B2 AlRu [Pm-3m, #221] ((001) plane strained biaxially by +1.5%) was studied in r²SCAN, where its V/N equals 13.5 Å³ per atom. In experiments on unstrained AlRu (Pm-3m), the volume is 13.39 Å³/atom (diffraction).
Within r²SCAN, FeCr2Se4 [C2/m] is found to have a V/N of 16.0 Å³ per atom.
Within PBE+D3(BJ), SbB5N6 [R32, #155] (remark: doubtful) is found to have a density of states N(E) averaged over approximately EF ± 0.4 eV of 0.363 states/eV per atom.
Pt2SeTe3 [Pm] was studied in WC, where its density of states N(E) averaged over approximately EF ± 0.4 eV equals 0.345 states/eV per atom.
VTa2NbS8 (vanadium tantalum niobium sulfide) [Pmmm, #47] (-3% (001) biaxial strain, out-of-plane dimension fixed) was studied in PBEsol, where its magnetization M equals 0.01 μB/atom.
GaAl2As3 (gallium aluminum arsenide) [I-4m2, #119] was studied in PET-OMat-S (machine-learned potential), where its bulk modulus equals 64 GPa.
Zr3Ge3Si6N16 [P1, #1] was studied in HSE06@PBE, where its calculated min. direct gap equals 4.199 eV.
Zr4HfCN4 [R3m, #160] (+3% (0001) biaxial strain, out-of-plane dimension fixed) was studied in PBE, where its calculated bandgap energy equals 0.00 eV.
Within rev-vdW-DF2, WMoN2 [P3m1] (P3m1 order with 6% unlike pairs) is found to have a density of states N(E) averaged over approximately EF ± 0.4 eV of 0.382 states/eV per atom and an energy relative to the P3m1 ordering with 12% unlike pairs of 2.781 meV atom⁻¹.
YSc3Al2N6 (yttrium scandium aluminum nitride) [Cm, #8] was studied in LDA, where its calculated min. direct gap equals 0.653 eV.
HfTa2Nb2N5 (hafnium tantalum niobium nitride) [I4/mmm, #139] was studied in PET-OMAD-S (machine-learned potential), where its E_f equals -1.32 eV atom⁻¹.
Within PBEsol, Ba2TaIrO6 [P4/mmm] (+3% biaxial strain in the (001) plane) is found to have a V/N of 14.0 Å³ per atom.
Within LDA, Mg2Na4SeS3 [Fmm2, #42] (uniaxially strained by +3% along [010]) is found to have a V/N of 24.8 Å³ per atom.
B2 PtTi was studied in WC, where its density of states N(E) averaged over approximately EF ± 0.2 eV equals 1.381 states/eV per atom and its Fermi-surface average of vF equals 4.002 10⁵ m/s.
Within PBE+U, Bi2LaO4Cl [P4/mmm, #123] (at the lattice parameters of YBi2O4Cl) (remark: doubtful) is found to have a directionally averaged hole effective mass (harmonic mean) of 0.957 m_0.
Within optB88-vdW, LaRhGe3 [I4mm] is found to have a V/N of 20.9 Å³ per atom.
LaMnSi2 (lanthanum manganese silicide) [Cmcm, #63] ((010) plane strained biaxially by +2%) was studied in PBEsol, where its magnetization M equals 0.44 μB/atom. Experimentally, unstrained LaMnSi2 (Cmcm) has a saturation moment per atom of 0.45 μB (powder, 4.2 K, magnetisation extrapolated to infinite field).
Hf2ZrNbO8 (hafnium zirconium niobium oxide) [I-42m, #121] was studied in PBEsol, where its E_f equals -3.31 eV atom⁻¹.
Within r²SCAN, rock salt HfN [Fm-3m, #225] is found to have a density of states N(E) averaged over approximately EF ± 0.2 eV of 0.298 states/eV per atom and a Fermi-surface average of vF of 11.10 10⁵ m/s.
Within SevenNet-l3i5 (machine-learned potential), HfNbO4 [I41md] is found to have a V/N of 12.6 Å³ per atom.
Cd2Pb2SeTe3 [Pmmm, #47] was studied in PET-OMat-S (machine-learned potential), where its V/N equals 31.0 Å³ per atom.
Sc4InN5 [R-3m] was studied in BLYP, where its electron effective mass m* equals 0.41 m_0.
Fe4Pt5Ni7 [P-4m2] was studied in PBEsol, where its V/N equals 12.3 Å³ per atom.
Sc2GeSiO7 [Cm] was studied in PBE, where its isotropic shear modulus μ (Hill approximation) equals 59.64 GPa, its VRH-averaged elastic modulus E equals 157.2 GPa, its Hill-averaged Poisson ratio equals 0.318, its longitudinal sound velocity vl (polycrystalline) equals 7.761 km/s and its isotropic aggregate VS equals 4.011 km/s.